## CaAl4O7 (space group C2/c)
PBEsol results
volume per atom: 12.4 Å³ per atom
measured: volume = 12.32 Å³/atom (diffraction)